Computed values

crystal; symmetry; system; functional; remark; result; experiment
Sc2Pd2Sn; No. 166; -; PBEsol; -; "density of states within about 0.2 eV of the Fermi level 0.230 states/eV per atom; shear modulus (Hill average) 39.26 GPa; Young's modulus (Hill average) 105.5 GPa; elastic constant C11 194.3 GPa; elastic constant C12 82.64 GPa; elastic constant C13 66.31 GPa"; -
Na2FeSe2; No. 72; Cu substituting for Fe, on 1 of 6 sublattice sites; HSE06; not the ground state; "lattice constant a 6.710 Å; lattice constant b 11.91 Å; lattice constant c 5.894 Å; mean distance from the doped site to its 4 nearest neighbours 2.518 Å; change in volume per atom 1.028 %"; -
Ba8RhPtAg2; No. 10; -; PBEsol; -; density of states within about 0.4 eV of the Fermi level 0.636 states/eV per atom; -
Cd4SeS3; P-43m; -; LDA; doubtful; "mean electronic relative permittivity 7.587; long-wavelength refractive index (mean over directions) 2.754"; CdSe0.25S0.75 (alloy, P63mc): refractive index = 2.32 (film, transmission)